Task: estimate the PBE result for KLuHf2O6 in P21/m.
Answer: theoretical density 8.37 g/cm^3 and cohesion energy 6.81 eV/atom

Task: estimate the r2SCAN+D4 result for Bi$_2$Ge$_2$TeSe$_4$ in P$\bar{3}$m1, No. 164.
Answer: atomic volume 27.1 Å3/atom

Task: estimate the RPBE result for Nb$_3$CN$_2$ in P6$_3$/mcm, No. 193 (compare: mixture).
Answer: volume V from the Hammer–Hansen–Nørskov functional (RPBE) 11.02 Å3/atom and formation energy computed using the RPBE functional -0.785 eV/atom

Q: What does PBE give for alpha-sodium vanadium trioxide?
A: The atomic volume is 14.8 Å3/atom.
Experimentally, NaVO3 (Cc) has a volume of 13.74 Å³/atom (diffraction).

Q: What does vdW-DF3-opt2 give for erbium tribromide in R$\bar{3}$, No. 148?
A: The E$_{form}$ is -1.89 eV/atom.
Experimentally, it has a formation enthalpy of -2.166 eV/atom (powder, 298.15 K, solution calorimetry in HCl).

Q: What does r2SCAN+U give for FeSbOF6 in Cc?
A: The net magnetic moment μ is 0.00 Bohr magnetons per atom.

Task: estimate the r2SCAN result for FrMo$_3$O$_8$ in P$\bar{3}$m1, No. 164.
Answer: computed direct gap E$_g$^dir 1.08 eV

Task: estimate the r2SCAN+D4 result for NbBr$_2$Cl$_2$ in Cm, No. 8.
Answer: computed direct gap E$_g$^dir 1.18 eV

Q: What does r2SCAN give for B8Se12S3I6 in P21/m?
A: The theoretical density is 3.50 g/cm^3, the energy relative to competing phases is 42 meV per atom and the cohesion energy is 3.49 eV/atom.

Task: estimate the r2SCAN+rVV10 result for thallic fluoride in R$\bar{3}$c, No. 167.
Answer: theoretical density 7.23 g/cm^3, energy relative to competing phases 65 meV per atom and cohesion energy 3.25 eV/atom
Experiment gives TlF3 (orthorhombic, Pnma) a density of 8.7 g/cm³.

Task: estimate the r2SCAN+U result for SrMnIrO$_6$ in P312, No. 149.
Answer: E$_{form}$ -1.81 eV/atom

Task: estimate the r2SCAN result for BaGa$_2$ in Imma, No. 74.
Answer: E$_{form}$ -0.54 eV/atom

Task: estimate the r2SCAN+rVV10 result for Sr$_2$CaBr$_6$ in P321, No. 150.
Answer: theoretical density 3.61 g/cm^3 and cohesion energy 4.00 eV/atom

Q: What does r2SCAN with spin-orbit coupling give for IrTeBr in P3m1, No. 156?
A: The energy gap from the r2SCAN meta-GGA with spin-orbit interaction is 1.12 eV.

Task: estimate the r2SCAN+U+rVV10 result for rubidium tetrachloroferrate(III) in Amm2, No. 38.
Answer: theoretical density 2.77 g/cm^3

Q: What does r2SCAN give for CoSiTe in P2$_1$/c, No. 14?
A: The theoretical density is 6.98 g/cm^3, the energy relative to competing phases is 170 meV per atom and the cohesion energy is 4.04 eV/atom.

Task: estimate the r2SCAN result for KGe3AsSe5 in P1.
Answer: E$_{form}$ -0.45 eV/atom

Q: What does PBE give for NaSrPtAs in Pnma, No. 62?
A: The atomic volume is 23.5 Å3/atom.

Q: What does PBE give for Tl2SiBr6 in Fm-3m?
A: The theoretical density is 5.32 g/cm^3, the energy relative to competing phases is 111 meV per atom and the cohesion energy is 2.62 eV/atom.

Task: estimate the HSE06 result for dibismuth tetroxide in C2/c, No. 15.
Answer: computed energy gap 2.35 eV
Experimentally, BiO2 (C2/c) has an optical gap of 2.0 eV (monoclinic, powder, UV-Vis diffuse reflectance).

Task: estimate the r2SCAN result for LaTa$_8$N in I4/mmm, No. 139.
Answer: theoretical density 14.52 g/cm^3, cohesion energy 7.40 eV/atom and total density of states (TDOS) at E$_F$ 1.06 per eV per atom

Q: What does r2SCAN+rVV10 give for BiPdO$_2$Cl in P4mm, No. 99?
A: The theoretical density is 6.69 g/cm^3 and the cohesion energy is 3.68 eV/atom.

Q: What does r2SCAN give for TlCu$_2$InS$_4$ in I$\bar{4}$, No. 82?
A: The E$_{form}$ is -0.48 eV/atom.

Task: estimate the the RPA on the volume (on PBEsol's orbitals) result for wurtzite GaP in P63mc.
Answer: RPA atomic volume 20.11 Å3/atom
Experimentally, GaP (F-43m) has a volume of 20.24 Å³/atom (diffraction).